Computed values

## W2Mo2Se7Te [Pm], +1.5% biaxial strain in the (100) plane
rev-vdW-DF2 results
direction-averaged hole mass m_h (harmonic mean): 0.892 m_0
E_strain: 5.689 meV/atom
average of the two in-plane principal stresses (tension taken as positive): 2.886 GPa

## orthorhombic AlB5P6 [Amm2]
LDA results
direction-averaged hole mass m_h (harmonic mean): 0.517 m_0

## K2ClBr [R-3m], +0.5% biaxial strain in the (0001) plane
PBEsol results
direction-averaged hole mass m_h (harmonic mean): 1.641 m_0
E_strain: 0.085 meV/atom
average of the two in-plane principal stresses (tension taken as positive): 0.115 GPa

## Cu2O [Pn-3m], +2.4% biaxial strain in the (001) plane
PBEsol+D3(BJ) results
direction-averaged hole mass m_h (harmonic mean): 0.397 m_0
E_strain: -0.070 meV/atom
average of the two in-plane principal stresses (tension taken as positive): 0.061 GPa
experiment: unstrained Cu2O (cuprite, Pn-3m): hole mass = 0.58 m_e

## tetragonal ScHf2TaO8 [I-4]
rSCAN results
remark: doubtful
direction-averaged hole mass m_h (harmonic mean): 1.723 m_0

## monoclinic InGaAlAs3 [Cm]
LDA results
direction-averaged hole mass m_h (harmonic mean): 0.097 m_0

## Ba3Ti2SnO9 [Pmm2], +4.5% uniaxial strain along [010]
PBEsol results
remark: doubtful
direction-averaged hole mass m_h (harmonic mean): 1.167 m_0

## GeSiO4 [Cmmm], -0.8% uniaxial strain along [100]
revPBE+D3(BJ) results
direction-averaged hole mass m_h (harmonic mean): 1.300 m_0
E_strain: 0.899 meV/atom
uniaxial normal stress (compression negative): -4.024 GPa

## W3S5Se, atomically thin sheet, +2.25% uniaxial strain along the shortest lattice vector, other dimensions fixed
r2SCAN results
remark: doubtful
direction-averaged hole mass m_h (harmonic mean): 1.890 m_0

## trigonal Hg3SO6 [P3_121], ε_biax = +2.4% in the (0001) plane
rev-vdW-DF2 results
remark: doubtful: the gap is so narrow that the bands may be inverted
direction-averaged hole mass m_h (harmonic mean): 1.879 m_0

## SnZnTe2 [Pmn21]
LAK results
direction-averaged hole mass m_h (harmonic mean): 0.262 m_0

## PbZnTe2 [R3m]
PBE results
direction-averaged hole mass m_h (harmonic mean): 0.426 m_0